Calculated properties

In2Al5P7 (I-4m2, No. 119)
functional: GGA-PBEsol
theoretical density: 3.169 g cm⁻³
average distance from each atom to its closest neighbor: 2.398 Å
unit cell dimension a: 3.949 Å
lattice constant c: 39.05 Å
average nearest-neighbor distance at the 4-coordinate P site: 2.419 Å

rock-salt HfC (Fm-3m)
functional: RPBE
near-Fermi-level density of states (DOS, window half-width ≈ 0.2 eV): 0.140 states/eV per atom

nickel stannate (NiSnO3) (R3c, No. 161)
functional: HSE06
calculated energy band gap: 2.94 eV

BaSr2Sn3O9 (P4/mmm, No. 123), +0.8% [110] uniaxial strain
functional: r²SCAN
mean atomic volume: 13.7 Å³/atom

Ga2AlP2As (P3m1, No. 156)
functional: WC
remark: doubtful: it includes the strain energy of another functional's geometry
formation energy from the elements: -0.41 eV per atom

SrPbSnTiO6 (I-4, No. 82), biaxial ε_∥ = -1.5%, (100) plane
functional: GGA-PBE
calculated energy band gap: 2.86 eV

YSc2N3 (C2/m, No. 12)
functional: GGA-PBE
lowest optical-branch frequency at the BZ center (negative for an imaginary mode): 145.8 cm-1

cadmium sulfide (CdS) (P6_3/mmc, No. 194)
functional: PET-OMAD-S (machine-learned potential)
mean atomic volume: 20.0 Å³/atom
experiment: CdS (F-43m): volume 24.81 Å³/atom (diffraction)

ordered YSc0.5In0.5N2 (R3m, No. 160), at a pressure of 4 GPa
functional: GGA-PBEsol
electron band mass: 0.36 m0

ordered CdS0.5Te0.5 (R3m, No. 160)
functional: HSE06
calculated energy band gap: 0.92 eV

PtCoNi6 (P4/mmm, No. 123)
functional: GGA-PBEsol
remark: doubtful: it includes the strain energy of another functional's geometry
formation energy from the elements: -0.01 eV per atom

ordered GeS0.25Se0.5Te0.25 (Pm, No. 6), +4.5% [001] uniaxial strain
functional: LDA
electron band mass: 0.26 m0

Sr2PtO2S2 (Imm2)
functional: GGA-PBE
mean atomic volume: 19.2 Å³/atom

GePb2 (P-3m1, No. 164)
functional: r²SCAN
near-Fermi-level density of states (DOS, window half-width ≈ 0.2 eV): 0.206 states/eV per atom

Ba3SnTi2O9 (P4/mmm, No. 123)
functional: MACE-MPA-0 (machine-learned potential)
remark: without LO-TO splitting
highest optical phonon frequency at Γ: 653 cm-1

α-silicon nitride
functional: GGA-PBE
hole eff. mass (directional harmonic avg.): 1.419 m0

ordered Hf0.25Zr0.75Se2 (R-3m, No. 166)
functional: r²SCAN
near-Fermi-level density of states (DOS, window half-width ≈ 0.4 eV): 0.304 states/eV per atom

CdZn5O6 (P31m, No. 157), lattice fixed to that of MgZn5O6
functional: GGA-PBE
average distance from each atom to its closest neighbor: 1.979 Å
average nearest-neighbor distance at the 4-coordinate Cd site: 2.185 Å

ordered Cd0.8Hg0.2Se0.4Te0.6 (Imm2, No. 44)
functional: Stillinger-Weber (force field)
mean atomic volume: 31.3 Å³/atom

wurtzite mercury selenide
functional: GGA-PBEsol
mean atomic volume: 29.1 Å³/atom
experiment: HgSe (F-43m): volume 27.98 Å³/atom (diffraction)

BaCaAsI (Pmm2), on the lattice of BaCaPI
functional: GGA-PBEsol
average distance from each atom to its closest neighbor: 2.915 Å
average nearest-neighbor distance at the 4-coordinate As site: 2.877 Å

WC-type niobium nitride
functional: AM05
near-Fermi-level density of states (DOS, window half-width ≈ 0.2 eV): 0.118 states/eV per atom
Drude ħω_p (rms average over x, y and z): 1.686 eV
in-plane Drude plasma frequency: 1.780 eV
Drude plasma frequency for light polarized along c: 1.480 eV
product of resistivity and electron mean free path, averaged over directions: 55.90 10⁻¹⁶ Ω m²
ρλ figure of merit for basal-plane transport: 50.77 10⁻¹⁶ Ω m²
experiment: NbN (Fm-3m): plasma energy 10.6 eV (film, ellipsometry), plasma energy 9.15 eV (film, Drude-Lorentz fit to a published dielectric function), plasma energy 7.17 eV (film, 295 K, Drude-Lorentz fit to published optical spectra)

MgAgNiF6 (P-31c, No. 163)
functional: PBE+U
mean atomic volume: 12.3 Å³/atom

ordered Zr0.5Ti0.5N (P-6m2, No. 187)
functional: r²SCAN
near-Fermi-level density of states (DOS, window half-width ≈ 0.2 eV): 0.278 states/eV per atom

ZrMoO2 (P-6)
functional: WC
near-Fermi-level density of states (DOS, window half-width ≈ 0.4 eV): 0.667 states/eV per atom

ordered Li4Si0.5Ge0.5O4 (Amm2, No. 38), +1% strain along the [010] axis, no transverse cell relaxation
functional: HSE06
calculated smallest direct gap: 6.238 eV

Cd5SnS5Se (P3m1, No. 156), at a pressure of 0.5 GPa
functional: r²SCAN
remark: doubtful
hole eff. mass (directional harmonic avg.): 0.454 m0

PbSiCSn (P3m1, No. 156)
functional: WC
remark: doubtful: it includes the strain energy of another functional's geometry
formation energy from the elements: 0.53 eV per atom

PbSe, sheet, +0.5% uniaxial strain in its plane, at right angles to a shortest lattice vector
functional: GGA-PBEsol
electron band mass: 0.12 m0

ordered GaSe0.625S0.375 (P3m1, No. 156), (0001)-plane biaxial strain: -4.5%, cell clamped out of plane
functional: PBE+D3(BJ)
remark: doubtful
E_strain: 41.11 meV atom⁻¹

GaAl2Sb3 (P-3m1)
functional: PET-OMat-S (machine-learned potential)
formation energy from the elements: 0.08 eV per atom

SrFeCO2 (P4/mmm, No. 123), ferromagnetic configuration
functional: GGA-PBE
near-Fermi-level density of states (DOS, window half-width ≈ 0.4 eV): 0.423 states/eV per atom
spin polarisation in the vicinity of the Fermi level: -21.35 %
VRH shear modulus G: 56.73 GPa
Hill Young's modulus E_H: 147.7 GPa
elastic tensor component C11: 177.8 GPa
elastic tensor component C12: 103.1 GPa